Simulation summary

[r²SCAN] BeThN2 in Cmcm: magnetization M = 0.00 Bohr magnetons per atom
[r²SCAN] YSc15SnSi15O56 in R-3c: formation energy = -3.32 eV atom⁻¹
[r2SCAN+rVV10] SrMgSbBr in R-3m: elastic shear modulus = 16 GPa, elastic modulus (E) = 41 GPa
[r²SCAN] Pd8Zn2Se in P4/mmm: magnetization M = 0.00 Bohr magnetons per atom
[r²SCAN] CaLaZn(PO4)F4 in C2: magnetization M = 0.00 Bohr magnetons per atom
[r²SCAN] thenardite-type Cd2SiO4: formation energy = -2.07 eV atom⁻¹
[PBEsol] Hf3N4 in Pnma: V/N = 11.7 Å3/atom [measured: Hf3N4 (I-43d): volume = 10.75 Å³/atom (diffraction)]
[r²SCAN] LiCuZnTe2 in P-4m2, (100)-oriented surface: specific surface energy = 0.29 J/m2
[r2SCAN+U+rVV10] ferripyrophyllite (FeSi2O5(OH)) in P-1: V/N = 11.1 Å3/atom
[r2SCAN+U+rVV10] TiSnF8 in P21: elastic shear modulus = 15 GPa, elastic modulus (E) = 34 GPa
[r2SCAN+rVV10] NaAgAl2O4 in P-3m1: V/N = 10.1 Å3/atom
[r2SCAN+rVV10] CsNaLi6Si8O20 in P-1: V/N = 13.1 Å3/atom
[r²SCAN] Li4BaSrCaSi2N6 in P1, (001)-oriented surface (remark: may be polar): specific surface energy = 1.06 J/m2
[r²SCAN] IrIn3 in I-4: formation energy = -0.17 eV atom⁻¹
[PBEsol] TaO in Pm-3m, (310)-oriented surface: work function = 3.60 eV
[r²SCAN] Co2B in I4/mcm, (101)-oriented surface: specific surface energy = 2.79 J/m2